According to HSE06, Ag<sub>2</sub>InAsSe<sub>4</sub> [I-4] has a calculated band gap E<sub>g</sub> of 1.37 eV. According to MN15, C<sub>22</sub>H<sub>18</sub>Cl<sub>2</sub>N<sub>2</sub>Pd [P-1] has a calculated band gap E<sub>g</sub> of 5.72 eV. According to rSCAN, IrAgCu2Al4 [P3m1] has a calculated band gap E<sub>g</sub> of 0.00 eV. According to HSEsol, intermetallic MnAu<sub>8</sub>Cu<sub>2</sub> [C2/m] (-1.5% equibiaxial strain in (100)) has a calculated band gap E<sub>g</sub> of 0.00 eV. According to HSE06, Sc<sub>8</sub>AlInBi<sub>2</sub>N<sub>4</sub> [Imm2] (+1% equibiaxial strain in (001)) has a calculated band gap E<sub>g</sub> of 0.00 eV. According to LDA, nickel tin phosphide (NiSn<sub>2</sub>P<sub>3</sub>) [Cm] has a calculated band gap E<sub>g</sub> of 0.00 eV. At the GW (G0W0 from r2SCAN) level, lanthanum scandium tungsten oxide (LaScWO<sub>6</sub>) [P312] shows a calculated band gap E<sub>g</sub> of 5.11 eV. According to PBEsol, intermetallic Co<sub>3</sub>AgCu<sub>4</sub> [Pmm2] has a calculated band gap E<sub>g</sub> of 0.00 eV. At the HSE06 level, AgGaSe2O8 [C2/m] (+2.4% uniaxial strain along [001]) shows a calculated band gap E<sub>g</sub> of 3.34 eV. According to HSE06, Ag2CeN2 [P-3m1] (remark: doubtful) has a calculated band gap E<sub>g</sub> of 0.40 eV. According to vdW-DF-cx, CsKI<sub>2</sub>O<sub>6</sub> [Pm] has a calculated band gap E<sub>g</sub> of 2.93 eV. According to r2SCAN, intermetallic CoNi<sub>3</sub>Au<sub>2</sub>Sn<sub>8</sub> [Pm] has a calculated band gap E<sub>g</sub> of 0.00 eV. At the HISS level, C<sub>18</sub>H<sub>12</sub>N<sub>4</sub> [P-1] (under an applied pressure of 1 GPa) shows a calculated band gap E<sub>g</sub> of 2.48 eV. At the SCAN+rVV10 level, K<sub>2</sub>Sc<sub>2</sub>As<sub>2</sub>O [I4/mmm] (remark: doubtful: the gap is so narrow that the bands may be crossed or inverted) shows a calculated band gap E<sub>g</sub> of 0.11 eV. At the PBE0 level, strontium orthostannate (Sr<sub>2</sub>SnO<sub>4</sub>) [P2<sub>1</sub>/c] (ε = +1.6% along [010], all other strain components zero) shows a calculated band gap E<sub>g</sub> of 4.72 eV. In experiments on unstrained Sr2SnO4 (Cmce), the optical gap is 4.6 eV (roughly, at an unstated temperature, by optical absorption). At the LDA level, WS3 [P-421m] shows a calculated band gap E<sub>g</sub> of 0.00 eV.